compound  symmetry  system  theory  remark  result  observed
Sn$_{2}$Hf$_{3}$Se$_{5}$Te$_{5}$  P1  neutral Se interstitial (Se$_{i}$), 30-atom cell  HSE06+D3(BJ)  -  density of states N(E) averaged over approximately E$_{F}$ ± 0.4 eV 0.197 states/eV per atom  -
Ti-Ta-Nb compound TiTaNb$_{3}$  P$\bar{1}$  neutral Ti vacancy defect (Vac$_{Ti}$), 30-atom cell, from the pure elements  BEEF-vdW  doubtful: it includes the strain energy of another functional's geometry  E$_{f}$ 2.8 eV  -
Mn$_{8}$CN  Fm$\bar{3}$m  -  BEEF-vdW  doubtful  formation enthalpy 0.1 eV/atom  -
Al$_{5}$P$_{2}$As$_{3}$  Imm2  -  PET-OMAD-S+D3(BJ) (machine-learned potential)  -  formation enthalpy -0.4 eV/atom  -
V$_{2}$WMoSi$_{8}$ (vanadium tungsten molybdenum silicide)  P2/m  Sn substitutional on Si (Sn$_{Si}$) (next to 1 Mo, 5 Si, 2 V and 2 W), 1 in 16  DFT-HSE06  doubtful: it includes the strain energy of another functional's geometry  ΔE$_{sub}$ 2.1 eV  -
A15 AlMo$_{3}$  -  In substitutional on Al (In$_{Al}$), 1 in 8  rVV10  doubtful: it includes the strain energy of another functional's geometry  ΔE$_{sub}$ 1.8 eV  -
Th-Pt compound ThPt$_{2}$  I4/mmm  (100) surface, 6.2 Å film  DFT-r2SCAN  -  surface energy 1.7 J/m²  -
TaCoTe$_{2}$ (tantalum cobalt telluride)  P2$_{1}$/c  2D form, 1 layer  r2SCAN+rVV10  doubtful: it includes the strain energy of another functional's geometry  formation enthalpy -0.2 eV/atom  -
Nb-W-Mo compound Nb$_{3}$W$_{4}$Mo  P4mm  (110) surface, 6.7 Å film  DFT-r2SCAN  -  work function φ 4.7 eV  -
Ti-Co-Al compound Ti$_{2}$Co$_{3}$Al  P4/mmm  neutral Al vacancy defect (Vac$_{Al}$), 24-atom cell  DFT-r2SCAN  -  mean outward relaxation of the nearest neighbours around the defect 0.009 angstrom; largest displacement magnitude among host-lattice atoms 0.076 angstrom  -
MgIrRhAl  F-43m  (110) surface, 6.4 Å film  r2SCAN+SOC  -  work function φ 4.5 eV  -
CsOsNO3  Pnma  (010) surface, 7.3 Å film  DFT-PBEsol  -  electron affinity (EA) 3.9 eV  -
ε-InSe  -  -  r2SCAN+D3(BJ)  -  calculated band gap E$_{g}$ 0.8 eV  band gap 1.31 eV (4 K, near-band-edge photoluminescence peak)
HfCo6As4  P-6m2  -  DFT-PBEsol  -  lattice constant a 6.692 angstrom; c 3.539 angstrom  -
Ba2CaNbO6  C2/m  (010) surface, 8.9 Å film  DFT-PBEsol  -  density of states N(E) averaged over approximately E$_{F}$ ± 0.2 eV 0.981 states/eV per atom  -
Ti-In-Ga compound Ti$_{5}$InGa$_{2}$  I4/mcm  -  DFT-HSE06  -  density of states N(E) averaged over approximately E$_{F}$ ± 0.4 eV 0.834 states/eV per atom  -
Co-Ni-Al compound CoNi$_{2}$Al$_{2}$  -  (001)-oriented film, about 7 Å thick (on the ordered crystal's own axes), with Cu for the outermost Ni  HSE12s  doubtful  work function φ 4.4 eV  -
Al$_{2}$Ga$_{3}$NP$_{4}$  -  (010)-oriented film, about 8 Å thick (on the ordered crystal's own axes)  SG4  -  electron affinity (EA) 4.0 eV  -
Ni-Sn compound Ni$_{2}$Sn$_{3}$  -  (0001)-oriented film, about 11 Å thick, with Au for the outermost Ni  SOGGA  -  calculated band gap E$_{g}$ 0.0 eV  -
Zn$_{2}$Cu$_{9}$Au$_{3}$Ba$_{6}$As$_{10}$  C2  close pair  DFT-r2SCAN  doubtful  energy of the pair relative to the two isolated defects -0.012 eV  -
Ti$_{2}$SiAsTe$_{2}$  -  neutral Si vacancy defect (Vac$_{Si}$) in a sheet, 24-atom cell  DFT-r2SCAN  -  density of states N(E) averaged over approximately E$_{F}$ ± 0.4 eV 0.475 states/eV per atom  -
RhInBi  F-43m  (110) surface, 16.0 Å film  DFT-r2SCAN  -  density of states N(E) averaged over approximately E$_{F}$ ± 0.2 eV 0.464 states/eV per atom  -
Rh$_{2}$SrSiAs  I4mm  -  r2SCAN+SOC  -  density of states N(E) averaged over approximately E$_{F}$ ± 0.4 eV 0.509 states/eV per atom  -
La-Au-Al compound La$_{2}$Au$_{7}$Al$_{3}$  P2/m  neutral Au vacancy defect (Vac$_{Au}$) (site 5 of 5), 24-atom cell, from the pure elements  mBEEF  doubtful: it includes the strain energy of another functional's geometry  E$_{f}$ 1.4 eV  -